Computed values

| Crystal | Space group | System | Functional | Remark | Result | observed |
|---|---|---|---|---|---|---|
| trigonal barium magnesium niobium oxide (Ba₃MgNb₂O₉) | P3̄m1 | - | r2SCAN+rVV10 | - | bulk modulus 147 GPa | - |
| triclinic La₂Mn₆Rh₇TiO₂₄ | P1 | - | hybrid DFT (HSE06) | - | net magnetization 0.0 Bohr magnetons per atom | - |
| cubic BaNbO₃ | - | - | DFT (r2SCAN) | - | formation enthalpy -3.1 eV atom⁻¹ | - |
| InGa3O6 | Cm | - | r2SCAN, averaged at 300 K, over all directions | - | mean hole effective mass m_h* 1.85 m_e | - |
| orthorhombic strontium metaplumbate | - | (121) face | DFT (r2SCAN) | - | surface energy 1.0 J/m² | - |
| trigonal silver aluminum tantalum oxide (Ag₈Al₇TaO₁₆) | P3̄m1 | - | DFT (r2SCAN) | - | formation enthalpy -2.1 eV atom⁻¹ | - |
| AgZn3InS5 | P1 | neutral Ag vacancy | r2SCAN+rVV10 | - | vacancy-induced change in total magnetic moment 0.00 Bohr magnetons | - |
| triclinic Mg₂Cd₃In₆ intermetallic | P1̄ | interstitial F atom | DFT (r2SCAN) | for that concentration alone | interstitial fluorine binding energy 4.12 eV | - |
| monoclinic indium gallium aluminum oxide (InGaAl₂O₆) | C2/c | - | DFT (r2SCAN) | - | net magnetization 0.0 Bohr magnetons per atom | - |
| monoclinic barium bismuth oxide (Ba₂Bi₂O₅) | P2₁/c | Cu at the Bi position | the study of a defect (r2SCAN, against HSE06's band edges) | - | ΔH_f of the defect at E_F = E_VBM + E_g/2 in its most favorable growth limit 1.19 eV | - |
| Hf3Zn3N | Fd-3m | interstitial N | DFT (r2SCAN) | - | interstitial nitrogen binding energy 3.60 eV; relaxation volume Ω_rel of an interstitial nitrogen atom 2.8 Å³; change in total cell magnetisation on addition of one nitrogen atom 2.39 Bohr magnetons | - |
| monoclinic calcium vanadium tungsten oxide (Ca₂VWO₆) | P2₁/c | - | DFT (r2SCAN) | - | atomic volume 12 Å³ per atom | - |
| tetragonal magnesium nickel oxide (MgNi₂O₄) | I4₁/amd | (001) face | RPBE | - | E_ad of H using RPBE -0.73 eV | - |
| tetragonal vanadium tungsten oxide (V₂WO₆) | P4₂/mnm | - | DFT (r2SCAN) | - | maximum atomic magnetic moment μ_max 1.42 Bohr magnetons; saturation magnetization 0.00 T; FM stabilisation energy against the most favourable competing order -25 meV per magnetic atom | ordered moment = 0.9 μB (for V, neutron powder diffraction) |
| tetragonal PdPt₃ intermetallic | I4/mmm | - | DFT (r2SCAN) | - | mass density 18.89 g cm⁻³; energy above the lowest-energy combination of other phases -1 meV/atom; cohesive energy of the solid 5.29 eV atom⁻¹; N(E_F) 1.39 per eV per atom | - |
| monoclinic Ba₁₅MnO₄F₂₄ | Cm | (201) face | DFT (r2SCAN) | - | surface energy 0.4 J/m² | - |